Q: What does DFT-PBEsol give for hcp Ru [P63/mmc]?
A: The cell volume per atom is 13.3 Å3/atom.
Experiment gives it a volume of 13.55 Å³/atom (diffraction).